According to DFT (r2SCAN), LaNi5Sn2 (Immm) has a distance between nearest nickel atoms of 2.36 Å, a Ni–Sn nearest-neighbor distance of 2.51 Å and a La–Ni nearest-neighbor distance of 3.07 Å.

According to r2SCAN+rVV10, tetragonal La5Sb4As (I4/mmm) has a formation enthalpy of -1.56 eV atom⁻¹.

At the DFT (r2SCAN) level, hexagonal magnesium rhodium germanide Mg2RhGe (P63/mmc) shows an Im ε_inter at ħω = 0.5 eV of 8.1, an Im ε_inter at ħω = 0.75 eV of 24, an Im ε_inter at ħω = 1 eV of 20, an Im ε_inter at ħω = 1.25 eV of 16, an Im ε_inter at ħω = 1.5 eV of 13 and an Im ε_inter at ħω = 2 eV of 15.

At the hybrid DFT (HSE06) level, rhombohedral Nb2PbO6 (R3m) shows a theoretical electronic band gap of 4.02 eV.

At the DFT (r2SCAN) level, rhombohedral Hf-V-Pt compound Hf2V3Pt (R-3m) (remark: metallic, and in good metals electrons carry most of the heat) shows an electronic contribution to the thermal conductivity at room temperature (Wiedemann–Franz law) of 16 W/(m·K), a bulk/shear modulus ratio of 2.28, a speed of sound (longitudinal) of 4.99 km s⁻¹, a transverse elastic wave velocity v_t of 2.62 km s⁻¹, an average speed of sound of 2.93 km s⁻¹, a Debye temperature of 345 K and a minimum lattice thermal conductivity κ_min of 0.89 W/(m·K).

According to DFT (r2SCAN), Ta2RhIrGe2 (Pm) has a number of electrons in occupied 4s states per Ge atom of 1.4, an occupied Ge 4s band centre relative to the VBM of -8.84 eV, a number of electrons in occupied 4p states per Ge atom of 3.1 and an occupied Ge 4p band centre relative to the VBM of -3.02 eV.

According to DFT (r2SCAN), orthorhombic Ba-Ru-Sn compound Ba3Ru2Sn7 (Cmmm) has an electronic DOS at the Fermi energy of 0.57 per eV per atom.

According to r2SCAN+rVV10, TeSe2 (R-3m) has a splitting of the top two valence bands of 0.81 eV.

According to DFT (r2SCAN), Ca3Ag4Al4 (I-43m) has a lightness in the CIE L*a*b* color space of 84, a CIELAB red-green coordinate a* of -3, a color parameter b* of 4 and a metric chroma C*_ab of 5.

According to DFT (r2SCAN), Sc5Ir4Ga (P4/mmm) has a width of the energy range where the principal components of Re ε differ in sign of 0.00 eV and an average interband ε₂ between 800 and 2500 nm of 49.

According to DFT (r2SCAN), orthorhombic gadolinium tantalum oxide GdTaO4 (Cmc21) has a Θ_CW of -5.6 K. Experimentally, GdTaO4 (C2/c) has a Curie-Weiss temperature of -2.77 K (fitted from 50 to 300 K, by magnetic susceptibility, on a polycrystal).

At the DFT (r2SCAN) level, tetragonal Mg-Ga-Al compound Mg5Ga4Al (P4/mmm) shows a lightness in the CIE L*a*b* color space of 89, a CIELAB red-green coordinate a* of 2, a color parameter b* of -6 and a metric chroma C*_ab of 6.

According to DFT (r2SCAN), CsSi(P2O7)F (P21) has an elastic stiffness C44 of 11.2 GPa, an elastic stiffness C55 of 21.2 GPa, an elastic stiffness C66 of 50.1 GPa, an elastic stiffness C15 of -3.8 GPa, an elastic stiffness C25 of -7.1 GPa and an elastic stiffness C35 of 0.1 GPa.

At the DFT (r2SCAN) level, rhombohedral La-Pt compound La3Pt2 (R-3) shows a (ρλ)_max (worst transport axis) of 28.5 ×10⁻¹⁶ Ω m².

At the DFT (r2SCAN) level, tetragonal platinum palladium antimonide Pt2PdSb (P4/mmm) shows an average volume per atom of 16.5 Å³/atom.

At the DFT (r2SCAN) level, orthorhombic scandium nickel telluride Sc5Ni2Te2 (Pnma) shows a Sc 3d contribution to N(E_F) in states per eV per Sc atom of 0.86, a Ni 3d contribution to N(E_F) in states per eV per Ni atom of 0.22, a Te 5s contribution to N(E_F) in states per eV per Te atom of 0.005 and a Te 5p contribution to N(E_F) in states per eV per Te atom of 0.048.